Calculated properties

monoclinic ordered Ge0.25Si0.75O2 (P2/m, no. 10), +3% biaxial strain in the (001) plane
functional: HSE06@PBE
calculated bandgap: 5.3 eV

orthorhombic CoPbSn2 (Cmce, no. 64)
functional: PBE
lattice parameter along the a axis: 17.47 Å
unit-cell edge length b: 6.389 Å
lattice parameter c: 6.425 Å

α-quartz-type GaAsO4 (P3121), -2.4% uniaxial strain along [11-20], other dimensions held
functional: PBEsol
calculated bandgap: 3.2 eV

trigonal Pt4NiSi5 (P3m1, no. 156)
functional: PBE
ΔH_f: -0.5 eV/atom

trigonal ordered GaTe0.5Se0.5 (P-3m1, no. 164), +1.5% uniaxial strain along [1-100], other dimensions held
functional: PBE+D3(BJ)
softest optical mode frequency at q = 0 (negative if unstable): 18.62 cm^-1

tetragonal EuZrS2F2 (P4mm, no. 99)
functional: PBEsol
lattice parameter along the a axis: 3.660 Å
lattice parameter c: 6.883 Å
density: 6.220 g/cm³
mean nearest-neighbour distance: 2.486 Å

trigonal Ga3PAs2 (P3m1, no. 156), +1.12% shear strain between [1-100] and [0001]
functional: GLLB-SC
calculated bandgap: 1.5 eV

hexagonal InGa2P3 (P6_3mc, no. 186)
functional: HSE06+D3(BJ)
calculated smallest direct gap: 1.683 eV

tetragonal ordered Cu2Sb0.5As0.5 (P4mm, no. 99)
functional: PET-MAD-S 1.6 (machine-learned potential)
softest optical mode frequency at q = 0 (negative if unstable): 52.85 cm^-1

SiO2 (Imma), +1.6% biaxial strain in the (100) plane, other dimensions held
functional: r²SCAN
softest optical mode frequency at q = 0 (negative if unstable): 72.37 cm^-1

monoclinic GaAl2N3 (Cm, no. 8), +2.4% biaxial strain in the (001) plane
functional: PBE
harmonic mean of the directional hole effective masses: 0.633 m0
E(ε) − E(0): 13.84 meV per atom
mean in-plane normal stress in the tension-positive convention: 8.143 GPa

tetragonal K2PdCl4 (P4/mmm, no. 123), +1.5% biaxial strain in the (001) plane, other dimensions held
functional: r²SCAN
remark: without LO-TO splitting
highest-frequency Γ mode without LO–TO splitting: 320 cm^-1
experimental value: unstrained K2PdCl4 (P4/mmm): highest zone-centre phonon = 332 cm⁻¹ (powder, far-infrared spectrum)

monoclinic TiIrPd2Si4 (Pm, no. 6), -2% biaxial strain in the (001) plane
functional: PBEsol
calculated bandgap: 0.0 eV

rhombohedral Na2Nb2O3S3 (R3, no. 146)
functional: SevenNet-l3i5 (machine-learned potential)
softest optical mode frequency at q = 0 (negative if unstable): -44.29 cm^-1

monoclinic ordered CoGe0.25Si0.75 (P2_1, no. 4), at 7.5 GPa
functional: GFN1-xTB (tight binding)
volume per atom: 11 A^3/atom

monoclinic ZrWO4 (P2/c, no. 13)
functional: PBE
volume per atom: 14 A^3/atom

Sc2SeTe2, sheet
functional: PBEsol
ionization potential: 5.1 eV

orthorhombic Pb2O3 (Cmcm, no. 63), +2% uniaxial strain along [100]
functional: PBE+D3
calculated smallest direct gap: 0.683 eV

2H-WSSe, -1% biaxial strain in the (0001) plane
functional: GFN1-xTB (tight binding)
remark: doubtful: it relaxed to a cell whose proportions differ from the given one's by over 8%
E(ε) − E(0): 2.469 meV per atom
mean in-plane normal stress in the tension-positive convention: -2.281 GPa

monoclinic NaY2ScS4 (C2/m, no. 12), +3% uniaxial strain along [010]
functional: PET-MAD-S 1.6 (machine-learned potential)
volume per atom: 21 A^3/atom

orthorhombic LiCr3O8 (Pnnm, no. 58), -1% uniaxial strain along [001]
functional: PBEsol
remark: not the ground state
volume per atom: 12 A^3/atom

hexagonal SrCuSb (P6_3/mmc, no. 194), +2% uniaxial strain along [0001]
functional: r²SCAN
calculated bandgap: 0.0 eV

orthorhombic V2HfTa2C5 (Immm, no. 71), -0.8% biaxial strain in the (010) plane
functional: PET-OMat-S (machine-learned potential)
E(ε) − E(0): 2.743 meV per atom
mean in-plane normal stress in the tension-positive convention: -5.297 GPa

matlockite-type SrFCl, -1.2% biaxial strain in the (001) plane
functional: HSE06@PBE
calculated bandgap: 7.3 eV

monoclinic ThCN (C2/m, no. 12), +2% biaxial strain in the (100) plane
functional: HSE06
calculated bandgap: 3.1 eV

tetragonal Ta2NbCo9 (P4/mmm, no. 123), -0.75% uniaxial strain along [110]
functional: SevenNet-0 (machine-learned potential)
E(ε) − E(0): 0.398 meV per atom
uniaxial normal stress (compression negative): -1.440 GPa

tetragonal VMoN2 (P4/mmm, no. 123), on the lattice of TiMoN2
functional: LDA
near-Fermi-level density of states (DOS, window half-width ≈ 0.2 eV): 0.854 states/eV per atom
mean Fermi velocity ⟨v_F⟩: 3.841 10⁵ m/s
largest local spin magnetic moment μ_spin: 0.001 Bohr magnetons

tetragonal Sr2TiRuO6 (P4/mmm, no. 123)
functional: AM05
near-Fermi-level density of states (DOS, window half-width ≈ 0.2 eV): 0.386 states/eV per atom
degree of spin polarisation around E_F: 10.34 %
largest local spin magnetic moment μ_spin: 0.194 Bohr magnetons

HfTe2 (P-3m1)
functional: optB88-vdW
volume per atom: 32 A^3/atom

2H-SiC
functional: MACE-MPA-0 (machine-learned potential)
ΔH_f: -0.3 eV/atom
experimental value: SiC (phase not stated): formation enthalpy = -65.3 kJ/mol (298 K, marked uncertain)

Pb3SeTe2 (P-6m2)
functional: PBEsol
lattice parameter along the a axis: 4.387 Å
lattice parameter c: 11.52 Å
density: 8.270 g/cm³
mean nearest-neighbour distance: 3.156 Å

NaBiO2 (C2/m)
functional: PBEsol
calculated smallest direct gap: 1.582 eV